{"formula": "tetragonal Sc5PtNi4", "sg": "No. 123", "xc": "MACE-MPA-0 (machine-learned potential)", "remark": "without LO-TO splitting", "top optical phonon [cm-1]": 232}
{"formula": "monoclinic Mg5Ag6Al", "sg": "No. 12", "case": "neutral magnesium vacancy defect (site 1 of 3), 24-site supercell", "xc": "HISS", "density of states within about 0.4 eV of the Fermi level [states/eV per atom]": 0.227}
{"formula": "tetragonal Ca2Zn7Ga", "sg": "No. 115", "case": "gold incorporated on the zinc sublattice (site 2 of 5), 7.14% Au substitution", "xc": "r2SCAN+SOC", "density of states within about 0.4 eV of the Fermi level [states/eV per atom]": 0.390}
{"formula": "monoclinic MgZn3S4", "sg": "No. 8", "case": "(010) face, 9.6 Å thick layer", "xc": "HISS", "calculated smallest direct gap [eV]": 4.376, "experiment": "Zn0.75Mg0.25S (alloy, P63mc): band gap = 3.95 eV (film, 300 K, optical transmission)"}
{"formula": "monoclinic Nb2Rh5Pt5", "sg": "No. 12", "xc": "GGA-PBEsol", "lowest optical phonon at the zone centre (negative if imaginary) [cm⁻¹]": 100.0}
{"formula": "ScAgSn", "sg": "P63mc", "case": "(10-10) surface, 15.8 Å film", "xc": "r²SCAN", "surface energy [J/m2]": 1.36}
{"formula": "monoclinic PbC2N2S2", "sg": "No. 15", "case": "neutral carbon vacancy defect, 28-site supercell", "xc": "LDA", "net spin moment of the cell [μB]": 2, "largest spin moment on one atom [μB]": 0.975}
{"formula": "orthorhombic NbRhNi2", "sg": "No. 59", "case": "ruthenium incorporated on the rhodium sublattice, 1/8 substitution", "xc": "HSEsol", "density of states within about 0.4 eV of the Fermi level [states/eV per atom]": 0.323}
{"formula": "tetragonal Ti2Rh2CoCuAl2", "sg": "No. 115", "case": "germanium incorporated on the aluminum sublattice, 1/8 substitution", "xc": "r²SCAN", "density of states within about 0.4 eV of the Fermi level [states/eV per atom]": 0.482, "spin polarisation near the Fermi level [%]": 31.77, "net spin moment of the cell [μB]": 5.951, "largest spin moment on one atom [μB]": 1.467}
{"formula": "Na2Tl3Br5", "case": "(100) film, about 13 Å thick (on the ordered crystal's own axes), with Ag for the outermost Tl", "xc": "HSE", "electron affinity [eV]": 3.53}
{"formula": "BaIrRhCu", "sg": "R3m", "xc": "PET-OMat-S (machine-learned potential)", "energy of formation [eV/atom]": -0.09}
{"formula": "monoclinic Mg4SnSiO8", "sg": "No. 12", "case": "neutral tin-on-magnesium antisite (4-fold site), 28-atom supercell, referenced to the pure elements", "xc": "MACE-MPA-0 (machine-learned potential)", "defect formation energy [eV]": 4.43}
{"formula": "triclinic Pb2Sn2S3Te", "sg": "No. 2", "case": "neutral sulfur vacancy defect (next to 2 Pb and 4 Sn), 32-atom supercell, referenced to the pure elements", "xc": "r²SCAN", "defect formation energy [eV]": 1.98}
{"formula": "trigonal PoSbBr", "sg": "No. 156", "case": "two-dimensional crystal, 1L nanosheet", "xc": "HISS+SOC", "remark": "doubtful", "electron affinity [eV]": 5.55}
{"formula": "tetragonal Ga3As2Sb", "sg": "No. 115", "case": "neutral gallium-on-arsenic antisite (site 1 of 3), 24-atom supercell, referenced to the pure elements", "xc": "MACE-MPA-0 (machine-learned potential)", "defect formation energy [eV]": 1.12}
{"formula": "tetragonal Pt2AgGa2", "sg": "No. 127", "xc": "optB88-vdW", "remark": "doubtful: it includes the strain energy of another functional's geometry", "energy of formation [eV/atom]": -0.41}
{"formula": "Sc2Ni6Si", "case": "(0001) film, about 11 Å thick (on the ordered crystal's own axes)", "xc": "r²SCAN", "calculated band gap [eV]": 0.00}
{"formula": "hexagonal digallium trisulfide", "case": "titanium incorporated on the gallium sublattice (site 1 of 2), 1/12 substitution", "xc": "HSE", "substitution energy [eV]": -1.36}
{"formula": "MgRhSi2", "sg": "Cmcm", "case": "(010) surface, 4.5 Å film", "xc": "HSE", "density of states within about 0.2 eV of the Fermi level [states/eV per atom]": 0.621}
{"formula": "orthorhombic CsCrI3 (caesium chromium triiodide)", "sg": "No. 60", "case": "tellurium incorporated on the iodine sublattice (site 1 of 2), 1/24 substitution", "xc": "HSE", "remark": "doubtful", "calculated widest gap near the Fermi level [eV]": 0.542}
{"formula": "monoclinic Sn3Ge7Si6", "sg": "No. 8", "case": "neutral tin vacancy defect (site 2 of 3), 32-atom supercell, referenced to the pure elements", "xc": "PET-MAD-S 1.6 (machine-learned potential)", "defect formation energy [eV]": 1.90}
{"formula": "rhombohedral Ba4HfRu3O12", "sg": "No. 166", "xc": "GGA-PBEsol", "net moment [μB/atom]": 0.16}
{"formula": "SiC", "sg": "R3m", "xc": "LDA", "calculated band gap [eV]": 1.48, "experiment": "SiC (hexagonal, P63mc): band gap = 3.0 eV (293 K)"}
{"formula": "TiV2Se6", "case": "neutral titanium-on-vanadium antisite in a sheet, 27-site supercell", "xc": "r²SCAN", "height between the outermost atoms [Å]": 3.212, "mean outward shift of the defect site's first shell of neighbours [Å]": 0.023, "largest shift of a host atom [Å]": 0.121}